DFT results

CuGa2In2O8Zn [Pm] / r2SCAN meta-GGA / shortest distance from O to its first shell of neighbours 1.923 Å / longest distance from O to its first shell of neighbours 2.213 Å
S2SeY4 [R-3m] / DFT (PBEsol) / elastic constant C33 126.9 GPa / elastic constant C44 40.31 GPa / Poisson's ratio (Hill average) 0.291 / longitudinal speed of sound in a polycrystal 5.035 km/s / transverse speed of sound in a polycrystal 2.735 km/s / elastic Debye temperature 318.4 K
C6H6O4 [P21] / optB88-vdW (remark: doubtful) / hole mass (harmonic mean over directions) 4.028 m_e
BeHg2PbTe4 [R3m] / LAK (remark: doubtful: it includes the strain energy of another functional's geometry) / formation energy -0.08 eV per atom
Ag2BiIn5Ni2 [P3m1], -3% biaxial strain in the (0001) plane / r2SCAN meta-GGA / volume 21.0 Å³ per atom
MnCu4Hg5 [P4/mmm], -1.2% biaxial strain in the (001) plane / OFR2 / density of states within about 0.2 eV of the Fermi level 0.337 states/eV per atom / spin polarisation near the Fermi level -16.15 % / largest spin moment on one atom 3.976 μB
GdAgOSe [P4/nmm] / PBEsol+U+SOC / hole mass (harmonic mean over directions) 0.354 m_e / largest spin moment on one atom 6.812 μB / largest orbital moment on one atom, in size 0.009 μB
Mg4ZnCdO6 [C2] / r2SCAN meta-GGA / volume 10.1 Å³ per atom
Ir4Mg2Si4Sr [I-42m], -3% uniaxial strain along [100] / r2SCAN meta-GGA / calculated band gap 0.00 eV
AuCuPtSc [Pmmm], +2.25% biaxial strain in the (001) plane / HSE12s / calculated band gap 0.00 eV
F6FeK [R-3] / RS-DDH / magnetic moment 0.38 μB per atom
RbNaAg2Te2 [P-3m1] / DFT (PBEsol) / volume 28.6 Å³ per atom
AlAs2BGaP [P21] / r2SCAN meta-GGA / volume 18.8 Å³ per atom
CuFe2Ni3 [P4/mmm], -1.5% biaxial strain in the (110) plane / DFT (PBEsol) / calculated band gap 0.00 eV
GeF4 [C2/c] / r2SCAN+D3(BJ) (remark: doubtful) / volume 13.9 Å³ per atom; vs experiment: GeF4 (I-43m): volume 16.50 Å³/atom (diffraction)
MoNbReSe8W [Pmm2] / HSE06+D3(BJ) / density of states within about 0.4 eV of the Fermi level 0.274 states/eV per atom